1. aluminum vanadium nitride Al3V3N8 [R3], C dopant on a N site (C_N) (next to 3 Al), 6.25% C: LDA (remark: doubtful: the moment doesn't fit the electron count, so bands are partly filled on this k-mesh) total spin magnetic moment of the cell 0.852 μB, highest spin moment of any atom 0.207 μB
2. AgCuClBr [P3m1]: PBEsol bulk modulus B 43 GPa
3. Hf1 S1 Se1, neutral Hf vacancy (V_Hf) in a sheet, 36-atom cell: HSE06 calculated largest spacing between adjacent energy levels near the Fermi level 1.397 eV, calculated occupied-unoccupied gap 0.200 eV
4. magnesium zinc tin oxide MgZnSn4O10 [Amm2], N dopant on an O site (N_O) (next to 3 Sn and 1 Zn), 10% N: PBEsol total spin magnetic moment of the cell 0.959 μB, highest spin moment of any atom 0.342 μB
5. Ge2 Si3 Sn1 [P3m1]: PBEsol (remark: without LO-TO splitting) highest optical phonon frequency at Γ 463 1/cm
6. Mn-Fe-Ni compound MnFeNi2 [I-4m2], (100) face, 5.3 Å film: PBEsol net spin moment 2.0 μB/atom
7. indium arsenide InAs [Pa-3], (001) face, 11.3 Å film: PBEsol calculated direct gap E_g,dir 0.349 eV; vs observed: bulk InAs (zincblende, F-43m): band gap 0.35 eV (298 K, direct)
8. rutile TiO2 (001) surface [P4_2/mnm], 4.4 Å film: LDA IP 5.7 eV; vs observed: ionisation energy 7.36 eV (single crystal, (001) face, photoelectron spectroscopy)
9. monoclinic MoTe2, two-dimensional structure, 2 layers: PBE+D3(BJ) work function φ 4.4 eV; vs observed: MoTe2 (1T' (monoclinic), P21/m): work function 4.5 eV (film, UPS)
10. Ge1 Ni1 Pt1 Si1 (100) surface [Pmn2_1], 5.2 Å film: PBEsol mean nearest-neighbour distance 2.319 Å, geometric slab thickness excluding atomic radii 3.558 Å, closest atom–atom distance 2.231 Å
11. TiNiSi [P4/nmm], (001) surface, 6.2 Å film: MACE-MPA-0 (machine-learned potential) surface energy σ 1.9 J/m²
12. As1 Ga3 P2 (100) surface [I-4m2], 3.9 Å film: PW91 CBM depth below vacuum 3.4 eV